Simulation summary

| compound | space group | case | functional | remark | result | measured |
|---|---|---|---|---|---|---|
| TiMo3N4 | P2/m | +4.5% biaxial strain in the (001) plane | DFT (r2SCAN) | - | N(E) within ~0.2 eV of E$_F$ 0.500 states/eV per atom; strain energy per atom 73.14 meV/atom; average in-plane normal stress (+ tensile, − compressive) 24.27 GPa | - |
| orthorhombic Sr$_4$Ni$_3$Sb | #25 | - | hybrid DFT (HSE06) | - | calculated electronic band gap 0.00 eV | - |
| tetragonal CuGa$_2$SbS$_2$ | #119 | - | DFT-PBEsol | without LO-TO splitting | highest-frequency Γ mode without LO–TO splitting 317 cm^-1 | - |
| BaNb2O6 | Pbcn | - | MACE-MPA-0 (machine-learned potential) | - | V/N 15.4 Å³ per atom | BaNb2O6 (P21/c): volume = 13.86 Å³/atom (diffraction) |
| monoclinic Ca$_3$MgGa$_{16}$ | #6 | - | DFT (r2SCAN) | doubtful: it includes the strain energy of another functional's geometry | formation energy from the elements -0.27 eV per atom | - |
| hexagonal K$_4$Na$_2$SbBi | #187 | - | hybrid DFT (HSE06) | - | calculated electronic band gap 0.60 eV | - |
| tetragonal MoCo$_2$Pt | #123 | - | DFT-PBEsol | - | formation energy from the elements -0.10 eV per atom | - |
| monoclinic copper germanium selenide (Cu$_2$GeSe$_3$) | #9 | - | DFT (LDA) | doubtful: the gap is so narrow that the bands may be crossed or inverted | calculated lowest direct bandgap 0.100 eV | band gap = 0.81 eV (300 K, optical absorption edge) |
| rhombohedral Zn$_2$STe | #160 | - | DFT-PBEsol | - | calculated lowest direct bandgap 0.271 eV | - |
| monoclinic NaLiV$_2$Se$_3$S | #12 | biaxially strained by -1.5% in the (001) plane | DFT-PBEsol | - | strain energy per atom 3.844 meV/atom; average in-plane normal stress (+ tensile, − compressive) -2.516 GPa | - |
| GeSeTe | P3m1 | - | optB88-vdW | - | calculated electronic band gap 0.00 eV | - |
| orthorhombic Ca$_2$CoCuO$_4$ | #65 | - | DFT (r2SCAN) | doubtful | net spin moment 0.25 μ_B/atom | - |
| rhombohedral Ta$_4$MoS$_{10}$ | #160 | - | rVV10 | - | formation energy from the elements -1.11 eV per atom | - |
| monoclinic RbUO$_3$Cl | #11 | +1% uniaxial deformation along [100] | DFT (r2SCAN) | - | ε(0) 10.0 | - |
| monoclinic SnCdSSe | #10 | - | DFT (r2SCAN) | - | calculated lowest direct bandgap 0.356 eV | - |
| trigonal InGa$_3$AsSb$_3$ | #156 | - | rSCAN | - | power reflection coefficient at 589 nm 39.83 %; real part of the complex refractive index at 589 nm 4.288; optical extinction coefficient at a wavelength of 589 nm 0.737; real part of the complex refractive index at 193 nm 0.961; optical extinction coefficient at a wavelength of 193 nm 2.377 | - |